HfSiC2 (P3m1) by MACE-MPA-0 (machine-learned potential) (remark: doubtful: it relaxed to a cell whose proportions differ from the given one's by over 8%) => shear modulus (Hill average) 51.31 GPa, Young's modulus (Hill average) 139.2 GPa, elastic constant C11 260.8 GPa, elastic constant C12 154.5 GPa, elastic constant C13 118.8 GPa, elastic constant C33 186.4 GPa
rock-salt RbBr (Fm-3m, no. 225) by PET-OMAD-S (machine-learned potential) => shear modulus (Hill average) 6.79 GPa, Young's modulus (Hill average) 17.24 GPa, elastic constant C11 31.12 GPa, elastic constant C12 3.10 GPa, elastic constant C44 3.99 GPa, highest zone-centre vibration of the computed cell 85.79 cm⁻¹ [measured: shear modulus 6.46 GPa (NaCl structure, polycrystal, 298 K, Voigt-Reuss-Hill average of single-crystal constants, from single-crystal elastic constants), Young's modulus 17 GPa (polycrystal, 298 K), C11 31.6 GPa (295 K), C12 4.93 GPa (single crystal, 300 K), C44 3.84 GPa (NaCl type, single crystal, 298 K, adiabatic)]
galena (PbS) by DFT-PBE => shear modulus (Hill average) 29.71 GPa, Young's modulus (Hill average) 75.02 GPa, elastic constant C11 122.8 GPa, elastic constant C12 17.50 GPa, elastic constant C44 19.86 GPa, Poisson's ratio (Hill average) 0.262 [measured: shear modulus 31.9 GPa (295 K, Voigt-Reuss-Hill average of measured elastic constants), Young's modulus 68.95 GPa (polycrystal, resonant ultrasound spectroscopy), C11 127 GPa (rock salt, 300 K), C12 29.8 GPa (galena, single crystal, 298 K), C44 25 GPa (single crystal), Poisson's ratio 0.28 (rock salt, ultrasonic sound velocity)]
HgZn2Se2Te (P3m1, no. 156) by DFT-PBEsol => shear modulus (Hill average) 20.66 GPa, Young's modulus (Hill average) 54.97 GPa, elastic constant C11 84.59 GPa, elastic constant C12 38.95 GPa, elastic constant C13 35.70 GPa, elastic constant C33 97.83 GPa
wurtzite InN (P63mc), +3.6% uniaxial strain along [11-20] by DFT-PBEsol => shear modulus (Hill average) 54.24 GPa, Young's modulus (Hill average) 142.5 GPa, energy relative to the unstrained cell 8.753 meV/atom, uniaxial stress, positive in tension 5.221 GPa, Poisson's ratio (Hill average) 0.313, longitudinal speed of sound in a polycrystal 5.390 km/s
B1 AgBr by DFT-PBEsol => shear modulus (Hill average) 10.60 GPa, Young's modulus (Hill average) 29.79 GPa, elastic constant C11 78.29 GPa, elastic constant C12 39.75 GPa, elastic constant C44 6.94 GPa [measured: shear modulus 8.89 GPa (rock salt, 298 K, Hill average of single-crystal constants, ultrasonic pulse), Young's modulus 24.7 GPa, C11 56.1 GPa (300 K), C12 32.7 GPa (300 K), C44 7.2 GPa (bromyrite, single crystal, 299 K)]
ZrSiC2 (P3m1, no. 156) by DFT-PBEsol => shear modulus (Hill average) 53.45 GPa, Young's modulus (Hill average) 144.7 GPa, elastic constant C11 272.9 GPa, elastic constant C12 96.76 GPa, elastic constant C13 132.4 GPa
TaVC (P3m1, no. 156) by PET-MAD-S 1.6 (machine-learned potential) => shear modulus (Hill average) 117.7 GPa, Young's modulus (Hill average) 300.2 GPa, elastic constant C11 424.0 GPa, elastic constant C12 95.96 GPa, elastic constant C13 128.5 GPa, elastic constant C33 453.1 GPa
half-Heusler YNiBi by DFT-PBEsol => shear modulus (Hill average) 55.29 GPa, Young's modulus (Hill average) 137.8 GPa, elastic constant C11 185.3 GPa, elastic constant C12 43.32 GPa, elastic constant C44 46.74 GPa, Poisson's ratio (Hill average) 0.247
InAlN2 (R3m) by PET-OMAD-S (machine-learned potential) => shear modulus (Hill average) 71.84 GPa, Young's modulus (Hill average) 187.2 GPa, elastic constant C11 265.8 GPa, elastic constant C12 101.9 GPa, elastic constant C13 90.06 GPa, elastic constant C33 335.9 GPa
L12 CuPd3 by PET-OMAD-S (machine-learned potential) => shear modulus (Hill average) 48.31 GPa, Young's modulus (Hill average) 133.0 GPa, highest zone-centre vibration of the computed cell 238.0 cm⁻¹, energy of mixing from Pd and Cu in the Fm-3m structure -52.06 meV/atom, Poisson's ratio (Hill average) 0.377, longitudinal speed of sound in a polycrystal 4.608 km/s
rutile-type SiO2 by PET-OMAD-S (machine-learned potential) => shear modulus (Hill average) 203.4 GPa, Young's modulus (Hill average) 491.7 GPa, energy relative to the P3121 structure 60.07 meV/atom, Poisson's ratio (Hill average) 0.208, longitudinal speed of sound in a polycrystal 11.43 km/s, transverse speed of sound in a polycrystal 6.935 km/s [measured: shear modulus 220.3 GPa (stishovite), Young's modulus 531 GPa (ultrasonic sound velocities), Poisson's ratio 0.204 (ultrasonic sound velocities), longitudinal speed of sound 11.9 km/s (stishovite), transverse speed of sound 7.16 km/s (stishovite, 300 K)]
RhCuAl2 (P3m1, no. 156) by PET-MAD-S 1.6 (machine-learned potential) => shear modulus (Hill average) 58.74 GPa, Young's modulus (Hill average) 152.1 GPa, elastic constant C11 193.8 GPa, elastic constant C12 74.65 GPa, elastic constant C13 80.16 GPa, elastic constant C33 264.9 GPa
otavite (CdCO3) (R-3c) by PET-OMAD-S (machine-learned potential) => shear modulus (Hill average) 35.62 GPa, Young's modulus (Hill average) 95.55 GPa, elastic constant C11 186.0 GPa, elastic constant C12 97.02 GPa, elastic constant C13 75.88 GPa, elastic constant C33 98.83 GPa
antifluorite Rb2Te (Fm-3m, no. 225), -1% [001] uniaxial strain by DFT-PBEsol => shear modulus (Hill average) 5.70 GPa, Young's modulus (Hill average) 14.91 GPa, energy relative to the unstrained cell 0.252 meV/atom, uniaxial stress, positive in tension -0.160 GPa, Poisson's ratio (Hill average) 0.309
CdMgSSe (P3m1, no. 156) by DFT-PBEsol => shear modulus (Hill average) 15.70 GPa, Young's modulus (Hill average) 42.96 GPa, elastic constant C11 76.91 GPa, elastic constant C12 46.31 GPa, elastic constant C13 39.79 GPa